{"formula": "NaTl-type CdLi", "case": "(111) surface, 15.5 Å slab", "xc": "DFT (PBEsol)", "work function [eV]": 3.14}
{"formula": "GeSb2SeTe3", "sg": "R3m, rhombohedral", "case": "two-dimensional (2D) nanosheet, 1-layer-thick film", "xc": "r²SCAN+rVV10", "remark": "doubtful", "VBM depth below vacuum [eV]": 4.66}
{"formula": "Al4GaSb5", "sg": "Cm, monoclinic", "case": "neutral Sb on the Ga site (SbGa), 50 atoms/cell", "xc": "DFT (PBE)", "calculated E_gap (HOMO-LUMO) [eV]": 0.529}
{"formula": "GaP", "case": "(0001)-oriented film, thickness ≈ 13 Å", "xc": "revPBE", "work function [eV]": 4.29}
{"formula": "Si6Ge3CSn2", "sg": "P1, triclinic", "case": "Ge-site Sb (SbGe) (next to 1 Ge, 1 Si and 2 Sn), 1/12 substitution", "xc": "DFT (PBEsol)", "cell parameter a [Å]": 6.700, "lattice parameter b [Å]": 6.705, "c [Å]": 6.740, "average distance from the dopant site to its 4 nearest neighbors [Å]": 2.643, "volumetric strain based on volume per atom [%]": 0.967}
{"formula": "PdTe2", "sg": "Pa-3, cubic", "case": "(001) surface, 13.5 Å slab", "xc": "r2SCAN meta-GGA", "calculated band gap E_g [eV]": 0.00, "experiment": "bulk PdTe2 (P-3m1): band gap 0 eV (a metal, no gap)"}
{"formula": "ZnS", "sg": "P3m1, trigonal", "case": "Zn-site Ga (GaZn), 1/18 substitution", "xc": "DFT (PBE)", "remark": "doubtful: the moment doesn't fit the electron count, so bands are partly filled on this k-mesh", "calculated widest gap in the density of states around E_F [eV]": 1.676, "calculated E_gap (HOMO-LUMO) [eV]": 0.000, "experiment": "undoped ZnS (phase not stated): band gap 3.6 eV (300 K)"}
{"formula": "MoNb", "sg": "Cmmm, orthorhombic", "xc": "DFT (PBE)", "cell parameter a [Å]": 3.225, "lattice parameter b [Å]": 4.595, "c [Å]": 4.520, "mass density [g/cm³]": 9.364, "nearest-neighbor distance averaged over all atoms [Å]": 2.776, "minimum nearest-neighbour distance [Å]": 2.776}
{"formula": "SnGe2SeTe2", "sg": "Cm, monoclinic", "case": "(010) surface, 6.3 Å slab", "xc": "PW91", "remark": "doubtful: it includes the strain energy of another functional's geometry", "surface energy σ [J/m^2]": 0.30}
{"formula": "diaspore (HAlO2)", "sg": "Pnma", "case": "(010) surface, 5.7 Å film", "xc": "DFT (PBEsol)", "conduction band minimum below the vacuum level [eV]": 2.81}
{"formula": "TiZrPbCaO6", "sg": "Pm, monoclinic", "xc": "LDA+U", "remark": "doubtful: it includes the strain energy of another functional's geometry", "mixing energy relative to CaPbTi2O6 and CaPbZr2O6 in the Pmm2 structure [meV per atom]": 3.853}
{"formula": "In2SeS", "sg": "P3m1, trigonal", "case": "two-dimensional (2D) nanosheet, 1-layer-thick film", "xc": "HSE06@PBE", "calculated band gap E_g [eV]": 2.46}
{"formula": "MoWS2Se2", "sg": "P3m1, trigonal", "case": "neutral Se on the W site (SeW), 24-atom supercell, referenced to the pure elements", "xc": "PET-MAD-S 1.6+D3(BJ) (machine-learned potential)", "formation energy [eV]": 5.46}
{"formula": "Si2N2O", "case": "(110) film, about 9 Å thick, with As for the outermost N", "xc": "DFT (PBEsol)", "conduction band minimum below the vacuum level [eV]": 4.64}
{"formula": "Al2O3", "sg": "R3m, rhombohedral", "case": "Al-site Cd (CdAl) (5-fold site), 1/14 substitution", "xc": "DFT (PBE)", "energy of substitution [eV]": 8.08}
{"formula": "α-AlRbF4", "sg": "P4/mbm, tetragonal", "xc": "HSE06 hybrid DFT", "calculated band gap E_g [eV]": 9.10}